Computed values

| Compound | Space group | System | experimental value | Method | Remark | Result |
|---|---|---|---|---|---|---|
| As5Ga3In3P | Cm | point defect Al_Ga (site 2 of 3), 1 out of 9 | - | GGA-PBEsol | - | substitutional energy -0.27 eV |
| Au4Si4Y3 | Immm | point defect Ag_Au (3-fold site), Ag doping level: 12.5% | - | HISS | - | D(E) averaged from about 0.4 eV below to about 0.4 eV above EF 0.273 states/eV per atom |
| S3Zr2 | R-3 | point defect V_Zr^0 (site 1 of 3), 40-atom host supercell | - | r²SCAN | - | D(E) averaged from about 0.4 eV below to about 0.4 eV above EF 0.403 states/eV per atom |
| Au2Zn3 | Fdd2 | (100) surface, t_film = 4.6 Å | - | GGA-PBEsol | - | work function 4.67 eV |
| F6HHgLi2 | C2/m | point defect Li_i^0, 30-atom host supercell | - | r²SCAN | - | D(E) averaged from about 0.4 eV below to about 0.4 eV above EF 0.204 states/eV per atom |
| GePb4Te5 | R-3m | (11-20) surface, t_film = 6.7 Å | - | GGA-PBEsol | - | E_surf 0.50 J m-2 |
| Co2Fe9Mo3 | Amm2 | - | - | r²SCAN | doubtful | mass per unit volume 8.666 g/cm3; average nearest-neighbor distance 2.510 angstrom; unit-cell edge length a 4.137 angstrom; unit cell dimension b 4.137 angstrom; unit-cell edge length c 20.34 angstrom; Fe–neighbour distance averaged over the 8 closest atoms 2.524 angstrom |
| CoSnPb | P4/mbm | - | - | HSE | doubtful: it includes the strain energy of another functional's geometry | formation enthalpy 0.37 eV atom⁻¹ |
| KOsF6 | R-3 | - | - | r²SCAN | - | magnetization M 0.38 μB per atom |
| CoRhTaZn | I-4m2 | (100) surface, t_film = 6.0 Å | - | HSE12+SOC | - | work function 4.55 eV |
| Ag7Pd2 | P-31m | (0001) surface, t_film = 20.8 Å | - | r²SCAN | - | E_surf 0.94 J m-2 |
| Y8ZnAl2 | C2/m | - | - | MS-PBEl | doubtful: it includes the strain energy of another functional's geometry | formation enthalpy -0.20 eV atom⁻¹ |
| In2IrLa | Cmcm | (001) surface, t_film = 4.1 Å | - | rev-vdW-DF2 | doubtful: it includes the strain energy of another functional's geometry | E_surf 1.21 J m-2 |
| IrNaS2 | P-3m1 | (11-20) surface, t_film = 7.3 Å | - | LDA | doubtful: it includes the strain energy of another functional's geometry | E_surf 1.41 J m-2 |
| Cu3GeMg2 | R-3m | point defect As_Ge, 1 out of 4 | - | TM | - | D(E) averaged from about 0.4 eV below to about 0.4 eV above EF 0.269 states/eV per atom |
| Cs2F6RuTl | Fm-3m | - | - | mBEEF | - | D(E) averaged from about 0.2 eV below to about 0.2 eV above EF 0.832 states/eV per atom; spin polarization ratio near the Fermi energy -100 %; maximum site-projected spin moment 0.847 μ_B |
| Cr2MoW3 | P4/mmm | (110) surface, t_film = 8.6 Å | - | BLYP | - | D(E) averaged from about 0.2 eV below to about 0.2 eV above EF 0.910 states/eV per atom |
| orthorhombic InS | - | - | a = 4.443, b = 10.642, c = 3.94 Å (diffraction, on the paper's own axes) | GGA-PBEsol | - | unit-cell edge length a 4.366 angstrom; unit cell dimension b 10.70 angstrom; unit-cell edge length c 3.949 angstrom |
| RhPt8 | I4/mmm | - | - | HSE | - | D(E) averaged from about 0.4 eV below to about 0.4 eV above EF 1.245 states/eV per atom |
| Br2Li5N | Immm | (010) surface, t_film = 14.9 Å | - | MS1 | - | theoretical band gap Eg 1.53 eV |
| Ta2Nb4C3N3 | P-3m1 | neutral C interstitial, 48-atom cell | - | r2SCAN+SOC | - | D(E) averaged from about 0.4 eV below to about 0.4 eV above EF 0.296 states/eV per atom |
| LaWN2 | C2/m | - | - | GGA-PBEsol | doubtful: it relaxed to a cell whose proportions differ from the given one's by over 8% | atomic volume 14.0 A^3/atom |
| C5Ti3Zr2 | R-3m | point defect V_Zr^0, 40-atom host supercell | - | r²SCAN | - | D(E) averaged from about 0.4 eV below to about 0.4 eV above EF 0.264 states/eV per atom |
| AlGaNP | P3m1 | (11-20) surface, t_film = 5.2 Å | - | WC | - | VBM depth below vacuum 5.30 eV |